## Ga<sub>3</sub>InP<sub>3</sub>Sb (P3m1, trigonal)
HSE06 results
remark: without LO-TO splitting
highest optical phonon frequency at Γ: 375 cm-1

## BaCa2As2 (P-3m1), on the lattice of BaCa2P2
PBEsol results
remark: without LO-TO splitting
highest optical phonon frequency at Γ: 225 cm-1

## In2Bi2Se5 (P-3m1), -1.5% biaxial strain in the (0001) plane
SevenNet-0+D3(BJ) (machine-learned potential) results
remark: without LO-TO splitting
highest optical phonon frequency at Γ: 164 cm-1

## CrYO<sub>3</sub> (R-3c, rhombohedral)
r²SCAN results
remark: not the ground state; without LO-TO splitting
highest optical phonon frequency at Γ: 738 cm-1

## cubic BAs (F-43m)
HISS results
remark: without LO-TO splitting
highest optical phonon frequency at Γ: 742 cm-1
measured: highest zone-centre phonon 698 cm⁻¹ (zinc blende, single crystal, 294 K, Raman spectroscopy)

## Pt8Ag (I4/mmm), on the lattice of Pt8Cu
r²SCAN results
remark: without LO-TO splitting
highest optical phonon frequency at Γ: 205 cm-1

## Pt3TeS3Se2 (P3m1)
r2SCAN+D3(BJ) results
remark: without LO-TO splitting
highest optical phonon frequency at Γ: 312 cm-1

## Hf<sub>3</sub>Si<sub>2</sub> (P4/mbm, tetragonal), (001) plane strained biaxially by -1%
PET-OMat-S (machine-learned potential) results
remark: without LO-TO splitting
highest optical phonon frequency at Γ: 421 cm-1

## GaInSe<sub>2</sub>Te (Cm, monoclinic)
r2SCAN+D3(BJ) results
remark: without LO-TO splitting
highest optical phonon frequency at Γ: 300 cm-1

## Al<sub>2</sub>GaZnMg (I4mm, tetragonal)
PBEsol results
remark: without LO-TO splitting
highest optical phonon frequency at Γ: 316 cm-1

## scheelite-type MoCaO<sub>4</sub>
r²SCAN results
remark: without LO-TO splitting
highest optical phonon frequency at Γ: 895 cm-1
measured: highest zone-centre phonon 879 cm⁻¹ (spontaneous Raman)

## ScYRb<sub>2</sub>Se<sub>4</sub> (P2/m, monoclinic), uniaxially strained by +1.2% along [001]
r²SCAN results
remark: without LO-TO splitting
highest optical phonon frequency at Γ: 246 cm-1

## Zr<sub>2</sub>Hf<sub>4</sub>Mg<sub>3</sub> (P-1, triclinic)
PBEsol results
remark: without LO-TO splitting
highest optical phonon frequency at Γ: 244 cm-1

## Zn<sub>2</sub>Hg<sub>2</sub>CaSe<sub>5</sub> (I-4m2, tetragonal)
PBEsol results
remark: without LO-TO splitting
highest optical phonon frequency at Γ: 265 cm-1

## InAlN<sub>2</sub> (P-4m2, tetragonal), uniaxially strained by +2% along [100]
SOGGA11 results
remark: without LO-TO splitting
highest optical phonon frequency at Γ: 619 cm-1

## Cs3LaY2S6 (Cm), on the lattice of Cs3LaSc2S6
PBEsol results
remark: without LO-TO splitting
highest optical phonon frequency at Γ: 281 cm-1

## rock-salt CaO (Fm-3m, cubic), +1.6% uniaxial deformation along [110], cell otherwise fixed
r²SCAN results
remark: without LO-TO splitting
highest optical phonon frequency at Γ: 286 cm-1
measured: unstrained CaO (Fm-3m): highest zone-centre phonon 311 cm⁻¹

## ZnHgCd<sub>2</sub>S<sub>4</sub> (P-4m2, tetragonal)
LDA results
remark: without LO-TO splitting
highest optical phonon frequency at Γ: 308 cm-1

## Zn<sub>4</sub>FeMn (P4/mmm, tetragonal)
PET-OMat-S (machine-learned potential) results
remark: without LO-TO splitting
highest optical phonon frequency at Γ: 231 cm-1

## Ga<sub>2</sub>ZnAgLa (I-4m2, tetragonal)
HSE06 results
remark: without LO-TO splitting
highest optical phonon frequency at Γ: 221 cm-1

## HgGa4P4Se (R3m)
r²SCAN results
remark: without LO-TO splitting
highest optical phonon frequency at Γ: 378 cm-1

## AlCo<sub>2</sub>Si (Fm-3m, cubic), (110) plane strained biaxially by +0.8%
vdW-DF2 results
remark: without LO-TO splitting
highest optical phonon frequency at Γ: 327 cm-1

## B1 TiC
optB88-vdW results
remark: without LO-TO splitting
highest optical phonon frequency at Γ: 507 cm-1

## Al<sub>2</sub>In<sub>2</sub>N<sub>3</sub>Sb (Pm, monoclinic), (100) plane strained biaxially by +3%
r²SCAN results
remark: without LO-TO splitting
highest optical phonon frequency at Γ: 692 cm-1